Computed values

When hafnium germanide (HfGe) (P-3m1, #164) is calculated with DFT-PBEsol, the volume is 19.8 Å³/atom.
We ran CHGNet 0.3.0 (machine-learned potential) on magnesium chromite (Cmc2_1, #36) (-1% uniaxial strain along [001]) and found that its volume is 9.8 Å³/atom. Experiment gives unstrained MgCr2O4 (Fd-3m) a volume of 10.33 Å³/atom (diffraction).
When InAg3O2 (Pmma) is calculated with DFT-PBEsol, the volume is 17.6 Å³/atom.
We ran PBE+D3(BJ) on copper magnesium oxide (CuMgO2) (P-6m2, #187) and found that its volume is 12.5 Å³/atom.
We ran DFT-PBEsol on TiP-type zirconium monoarsenide and found that its volume is 19.9 Å³/atom. In the lab, ZrAs (P63/mmc) shows a volume of 20.16 Å³/atom (diffraction).
When SnPtTe4 (P2/m) is calculated with PBE+D3(BJ), the volume is 26.9 Å³/atom.
When tungsten titanium oxide (WTiO4) (Cmmm, #65) (+3% uniaxial strain along [001]) is calculated with PET-MAD-S 1.6 (machine-learned potential), the volume is 10.9 Å³/atom.
We ran TPSS on CSi3 (P3m1, #156) (+1% uniaxial strain along [0001]) and found that its volume is 14.7 Å³/atom.
When HfZrO4 (Cmmm) (+3% uniaxial strain along [100]) is calculated with PET-MAD-S 1.6 (machine-learned potential), the volume is 13.0 Å³/atom.
We ran DFT-PBEsol on Pb2TeO5 (C2/c, #15) and found that its volume is 14.7 Å³/atom. Measurements on Pb2TeO5 (C2/c) find a volume of 14.66 Å³/atom (diffraction).
We ran PET-OMat-S (machine-learned potential) on tungsten mononitride (P6_3mc, #186) and found that its volume is 10.2 Å³/atom. Experiment gives WN (P-6m2) a volume of 10.23 Å³/atom (diffraction).
When GeSi2O6 (C222, #21) (+1% uniaxial strain along [010]) is calculated with DFT-PBE, the volume is 15.2 Å³/atom.
When B2 W0.5Mo0.5 (Pm-3m, #221) is calculated with DFT (r2SCAN), the volume is 15.8 Å³/atom.
When B3AlN2Sb2 (P3m1, #156) is calculated with DFT-PBEsol, the volume is 13.2 Å³/atom.
We ran DFT-PBEsol on lanthanum gadolinium oxide (P3m1, #156) and found that its volume is 14.9 Å³/atom.
We ran optB88-vdW on Pt2AgZn intermetallic (Pmmm, #47) (-2% biaxial strain in the (100) plane) and found that its volume is 15.5 Å³/atom.